r2SCAN meta-GGA run on K2AgInF6 (Fm-3m) finished: V/N = 17 Å³/atom
r2SCAN meta-GGA run on hafnium iron boride HfFe3B2 (P6/mmm), no spin finished: crystallographic density Dx = 10.02 g/cm3, cohesive energy per atom = 5.68 eV/atom, D(EF) = 0.96 per eV per atom
r2SCAN meta-GGA run on Ti-Pt-Ga compound TiPtGa (P63/mmc) finished: rigidity modulus = 60.1 GPa, E = 161 GPa
PBE0 run on Lu2Si2O7 (C2/m) finished: theoretical smallest direct gap = 7.25 eV, crystallographic density Dx = 6.20 g/cm3, decomposition energy ΔEd (compound minus competing phases) = -19 meV atom⁻¹ [measured: optical gap 7.15 eV (10 K, exciton peak in synchrotron VUV luminescence excitation), density 6.23 g/cm³ (thortveitite type, monoclinic)]